Simulation summary

BaAgGaGe2 (I-4m2) / DFT-r2SCAN / plasma frequency 3.11 eV / rms Fermi velocity 6.54 ×10⁵ m/s / resistivity times mean free path 35.4 ×10⁻¹⁶ Ω m² / lowest plasma frequency 3.00 eV / highest plasma frequency 3.16 eV / resistivity times mean free path along best axis 34.9 ×10⁻¹⁶ Ω m²
Nb₄FeGe₃ (#140) / DFT-r2SCAN / plasma frequency 2.49 eV / rms Fermi velocity 2.86 ×10⁵ m/s / resistivity times mean free path 25.2 ×10⁻¹⁶ Ω m² / lowest plasma frequency 2.33 eV / highest plasma frequency 2.77 eV / resistivity times mean free path along best axis 21.1 ×10⁻¹⁶ Ω m²
Ba₂PdAl₃ (#194) / DFT-r2SCAN / plasma frequency 3.57 eV / rms Fermi velocity 4.74 ×10⁵ m/s / resistivity times mean free path 19.8 ×10⁻¹⁶ Ω m² / lowest plasma frequency 3.51 eV / highest plasma frequency 3.70 eV / resistivity times mean free path along best axis 17.9 ×10⁻¹⁶ Ω m²
Ca₂Pt₂Ge₃ (#63) / DFT-r2SCAN / plasma frequency 3.09 eV / rms Fermi velocity 5.11 ×10⁵ m/s / resistivity times mean free path 27.3 ×10⁻¹⁶ Ω m² / lowest plasma frequency 2.37 eV / highest plasma frequency 3.75 eV / resistivity times mean free path along best axis 19.4 ×10⁻¹⁶ Ω m²
RhTi₃S₆ (#148) / DFT-r2SCAN / plasma frequency 2.56 eV / rms Fermi velocity 2.84 ×10⁵ m/s / resistivity times mean free path 22.5 ×10⁻¹⁶ Ω m² / lowest plasma frequency 2.44 eV / highest plasma frequency 2.62 eV / resistivity times mean free path along best axis 21.5 ×10⁻¹⁶ Ω m²
Ti8V2Co (C2/m) / DFT-r2SCAN / plasma frequency 2.28 eV / rms Fermi velocity 2.01 ×10⁵ m/s / resistivity times mean free path 21.0 ×10⁻¹⁶ Ω m² / lowest plasma frequency 2.02 eV / highest plasma frequency 2.51 eV / resistivity times mean free path along best axis 18.1 ×10⁻¹⁶ Ω m²
Y₃RhZn₂ (#65) / DFT-r2SCAN / plasma frequency 3.39 eV / rms Fermi velocity 4.17 ×10⁵ m/s / resistivity times mean free path 18.9 ×10⁻¹⁶ Ω m² / lowest plasma frequency 3.19 eV / highest plasma frequency 3.50 eV / resistivity times mean free path along best axis 17.5 ×10⁻¹⁶ Ω m²
Cr4Al3 (I4/mmm) / DFT-r2SCAN / plasma frequency 2.21 eV / rms Fermi velocity 2.99 ×10⁵ m/s / resistivity times mean free path 32.0 ×10⁻¹⁶ Ω m² / lowest plasma frequency 1.61 eV / highest plasma frequency 2.46 eV / resistivity times mean free path along best axis 24.6 ×10⁻¹⁶ Ω m²
Ca₂MgTcO₆ (#14) / DFT-r2SCAN / plasma frequency 0.52 eV / rms Fermi velocity 0.93 ×10⁵ m/s / resistivity times mean free path 183 ×10⁻¹⁶ Ω m² / lowest plasma frequency 0.44 eV / highest plasma frequency 0.59 eV / resistivity times mean free path along best axis 150 ×10⁻¹⁶ Ω m²
LaIrIn (#12) / DFT-r2SCAN / plasma frequency 2.82 eV / rms Fermi velocity 4.21 ×10⁵ m/s / resistivity times mean free path 27.5 ×10⁻¹⁶ Ω m² / lowest plasma frequency 2.28 eV / highest plasma frequency 3.19 eV / resistivity times mean free path along best axis 22.2 ×10⁻¹⁶ Ω m²
Ti2Fe2IrPdAl2 (P-4m2) / DFT-r2SCAN / plasma frequency 2.74 eV / rms Fermi velocity 3.39 ×10⁵ m/s / resistivity times mean free path 24.0 ×10⁻¹⁶ Ω m² / lowest plasma frequency 2.69 eV / highest plasma frequency 2.76 eV / resistivity times mean free path along best axis 23.7 ×10⁻¹⁶ Ω m²
VS4I (P-1) / r2SCAN+rVV10 / plasma frequency 1.33 eV / rms Fermi velocity 2.51 ×10⁵ m/s / resistivity times mean free path 93.0 ×10⁻¹⁶ Ω m² / lowest plasma frequency 0.17 eV / highest plasma frequency 2.23 eV / resistivity times mean free path along best axis 37.0 ×10⁻¹⁶ Ω m²
LaIrPF (P4/nmm) / DFT-r2SCAN / plasma frequency 0.77 eV / rms Fermi velocity 2.27 ×10⁵ m/s / resistivity times mean free path 203 ×10⁻¹⁶ Ω m² / lowest plasma frequency 0.60 eV / highest plasma frequency 0.85 eV / resistivity times mean free path along best axis 169 ×10⁻¹⁶ Ω m²
Cs₅BaBr₆ (#12) / r2SCAN+rVV10 / plasma frequency 1.68 eV / rms Fermi velocity 3.67 ×10⁵ m/s / resistivity times mean free path 67.8 ×10⁻¹⁶ Ω m² / lowest plasma frequency 1.32 eV / highest plasma frequency 2.05 eV / resistivity times mean free path along best axis 47.6 ×10⁻¹⁶ Ω m²
Fe₇Co (#71) / DFT-r2SCAN / plasma frequency 6.10 eV / rms Fermi velocity 5.30 ×10⁵ m/s / resistivity times mean free path 9.19 ×10⁻¹⁶ Ω m² / lowest plasma frequency 5.96 eV / highest plasma frequency 6.32 eV / resistivity times mean free path along best axis 7.61 ×10⁻¹⁶ Ω m²
BaPdCuSn2 (P4/nmm) / DFT-r2SCAN / plasma frequency 4.54 eV / rms Fermi velocity 6.33 ×10⁵ m/s / resistivity times mean free path 15.7 ×10⁻¹⁶ Ω m² / lowest plasma frequency 3.05 eV / highest plasma frequency 5.13 eV / resistivity times mean free path along best axis 12.5 ×10⁻¹⁶ Ω m²
RhTaO₄ (#65) / DFT-r2SCAN / plasma frequency 0.44 eV / rms Fermi velocity 1.61 ×10⁵ m/s / resistivity times mean free path 474 ×10⁻¹⁶ Ω m² / lowest plasma frequency 0.32 eV / highest plasma frequency 0.60 eV / resistivity times mean free path along best axis 306 ×10⁻¹⁶ Ω m²
SrGaGe (#194) / DFT-r2SCAN / plasma frequency 2.83 eV / rms Fermi velocity 4.76 ×10⁵ m/s / resistivity times mean free path 30.4 ×10⁻¹⁶ Ω m² / lowest plasma frequency 2.44 eV / highest plasma frequency 3.47 eV / resistivity times mean free path along best axis 23.0 ×10⁻¹⁶ Ω m²
Ni₃Pd (#139) / DFT-r2SCAN / plasma frequency 6.93 eV / rms Fermi velocity 4.20 ×10⁵ m/s / resistivity times mean free path 5.49 ×10⁻¹⁶ Ω m² / spin polarisation of current 22 %
MgPtZn₁₁ (#12) / DFT-r2SCAN / plasma frequency 6.10 eV / rms Fermi velocity 8.65 ×10⁵ m/s / resistivity times mean free path 12.3 ×10⁻¹⁶ Ω m² / lowest plasma frequency 5.69 eV / highest plasma frequency 6.61 eV / resistivity times mean free path along best axis 10.8 ×10⁻¹⁶ Ω m²
Sr₂Ag₃Ga₄Al (#115) / DFT-r2SCAN / plasma frequency 5.25 eV / rms Fermi velocity 7.47 ×10⁵ m/s / resistivity times mean free path 13.8 ×10⁻¹⁶ Ω m² / lowest plasma frequency 3.95 eV / highest plasma frequency 5.79 eV / resistivity times mean free path along best axis 11.1 ×10⁻¹⁶ Ω m²
ScRhB4 (Cmmm) / DFT-r2SCAN / plasma frequency 3.86 eV / rms Fermi velocity 5.41 ×10⁵ m/s / resistivity times mean free path 18.6 ×10⁻¹⁶ Ω m² / lowest plasma frequency 3.34 eV / highest plasma frequency 4.58 eV / resistivity times mean free path along best axis 13.9 ×10⁻¹⁶ Ω m²
tantalum disulphide (TaS₂) (#194) / r2SCAN+rVV10 / plasma frequency 2.13 eV / rms Fermi velocity 2.54 ×10⁵ m/s / resistivity times mean free path 31.0 ×10⁻¹⁶ Ω m² / lowest plasma frequency 0.78 eV / highest plasma frequency 2.55 eV / resistivity times mean free path along best axis 21.6 ×10⁻¹⁶ Ω m²; vs expt.: plasma energy 2.98 eV (single crystal, in the basal plane, in-plane reflectivity)
Ba₂Pd₆SbTe (#12) / DFT-r2SCAN / plasma frequency 2.64 eV / rms Fermi velocity 4.40 ×10⁵ m/s / resistivity times mean free path 32.6 ×10⁻¹⁶ Ω m² / lowest plasma frequency 2.41 eV / highest plasma frequency 2.86 eV / resistivity times mean free path along best axis 28.2 ×10⁻¹⁶ Ω m²